DFT results

* VCl3, sheet, +3% biaxial strain in its plane: DFT (PBEsol) density of states within about 0.2 eV of the Fermi level 1.033 states/eV per atom, spin polarisation near the Fermi level 100 %, largest spin moment on one atom 1.812 μB, energy relative to the unstrained cell 4.108 meV/atom, mean in-plane stress, positive in tension 0.503 N/m
* SnWSeTe₃ (P3m1), under 3 GPa: rev-vdW-DF2 density of states within about 0.2 eV of the Fermi level 0.401 states/eV per atom
* Hf₅CN₄ (R3̄m), -2.4% isotropic strain within the (0001) plane: DFT (PBEsol) density of states within about 0.2 eV of the Fermi level 0.261 states/eV per atom, energy relative to the unstrained cell 21.83 meV/atom, mean in-plane stress, positive in tension -12.98 GPa
* CoNiGe₂ (Pmc2₁), -2% isotropic strain within the (100) plane: DFT (PBE) (remark: doubtful) density of states within about 0.2 eV of the Fermi level 0.329 states/eV per atom
* InAlO₃ (Pm3̄m): WC density of states within about 0.2 eV of the Fermi level 0.281 states/eV per atom
* face-centered cubic aluminum, initial structure: I4/mmm: PW91 density of states within about 0.2 eV of the Fermi level 0.386 states/eV per atom, mean Fermi velocity 14.86 10⁵ m/s
* Pd₂Ni₂SiGe₃ (Pm), -2% isotropic strain within the (001) plane: DFT (PBE) density of states within about 0.2 eV of the Fermi level 0.300 states/eV per atom
* Fe₂CoNi (P4/mmm), +1% isotropic strain within the (001) plane: DFT (PBEsol) density of states within about 0.2 eV of the Fermi level 1.155 states/eV per atom, mean Fermi velocity 2.525 10⁵ m/s, spin polarisation near the Fermi level -75.04 %, largest spin moment on one atom 2.673 μB, energy relative to the unstrained cell 1.029 meV/atom, mean in-plane stress, positive in tension 1.816 GPa
* Ta₃W₂C₅ (Immm), +1% isotropic strain within the (001) plane: PW91 density of states within about 0.2 eV of the Fermi level 0.415 states/eV per atom
* LiMg₂Pt (Fm3̄m), +1% isotropic strain within the (001) plane: revPBE density of states within about 0.2 eV of the Fermi level 0.381 states/eV per atom, mean Fermi velocity 7.981 10⁵ m/s, energy relative to the unstrained cell 0.541 meV/atom, mean in-plane stress, positive in tension 0.708 GPa
* CsCl-type CoTi: DFT (r2SCAN) density of states within about 0.2 eV of the Fermi level 0.618 states/eV per atom, mean Fermi velocity 4.099 10⁵ m/s, spin polarisation near the Fermi level 66.11 %, shear modulus (Hill average) 88.25 GPa, Young's modulus (Hill average) 223.7 GPa, elastic constant C11 276.0 GPa [experiment: shear modulus = 54 GPa, Young's modulus = 143 GPa, C11 = 203 GPa (rectangular parallelepiped resonance)]
* Mn₂Ni₄MgSi (R3̄m): optB88-vdW density of states within about 0.2 eV of the Fermi level 0.662 states/eV per atom, spin polarisation near the Fermi level -24.44 %, largest spin moment on one atom 3.254 μB
* Ta₂W₂Mo (Fmm2): rev-vdW-DF2 density of states within about 0.2 eV of the Fermi level 0.561 states/eV per atom
* TaW₃N₄ (Amm2), -1% isotropic strain within the (001) plane: DFT (r2SCAN) density of states within about 0.2 eV of the Fermi level 0.438 states/eV per atom, energy relative to the unstrained cell 5.381 meV/atom, mean in-plane stress, positive in tension -8.331 GPa
* NbWS2Se2 (P3m1), -0.8% biaxial strain in the (0001) plane: PBE+D3(BJ) density of states within about 0.2 eV of the Fermi level 0.457 states/eV per atom, energy relative to the unstrained cell 2.018 meV/atom, mean in-plane stress, positive in tension -1.960 GPa
* TiSnSe (P3m1), with the lattice vectors of TiSnS: DFT (PBE) density of states within about 0.2 eV of the Fermi level 0.625 states/eV per atom, mean Fermi velocity 3.782 10⁵ m/s